Calculated properties

crystal	symmetry	system	theory	remark	result	observed
Sb₃GaSe₂Te₄	-	nanosheet	HSE06@PBE	-	calculated band gap Eg 0.9 eV	-
Pb3CdS4	R-3m	+3% biaxial strain in the (0001) plane, other dimensions held	LDA	-	harmonic average of the effective mass of holes over crystal directions 0.248 m_0; strain energy Es 19.40 meV/atom; ⟨σ∥⟩ (tension positive) 4.189 GPa	-
fluorite-type CoSi2	Fm-3m	-1.6% biaxial strain in the (001) plane	PET-MAD-S 1.6 (machine-learned potential)	-	lowest optical-branch frequency at the BZ center (negative for an imaginary mode) 284.1 cm-1	-
nickel oxide	R-3m	-	PBEsol	-	lattice parameter along the a axis 2.923 Å; length of lattice vector c 7.090 Å; D_calc 7.093 g/cm3; mean nearest-neighbor separation 2.060 Å; shortest Ni–neighbor distance in the first coordination shell 2.060 Å; maximum first-shell Ni–neighbour separation r_max 2.060 Å	a = 4.18 Å (NaCl type, rhombohedrally distorted), density = 6.853 g/cm³ (trigonal, 300 K, X-ray density)
hafnium niobium chromium nitride (Hf₃Nb₂Cr₃N₈)	Pm	+3% biaxial strain parallel to (100)	PBEsol	-	cell volume per atom 11 Å3/atom	-
gold copper oxide (AuCuO₄)	Amm2	at a pressure of 1 GPa	PBE+D3(BJ)	-	lattice parameter along the a axis 4.474 Å; length of lattice vector c 9.949 Å; D_calc 8.093 g/cm3; relative volume change -1.625 %	-
wurtzite cadmium telluride	P6₃mc	at a pressure of 1.5 GPa	r2SCAN	-	cell volume per atom 34 Å3/atom	CdTe (F-43m) at ambient pressure: volume = 34.01 Å³/atom (diffraction)
TiSO₅	Pnma	-	r2SCAN+D3(BJ)	doubtful	me* 1.16 m_0	-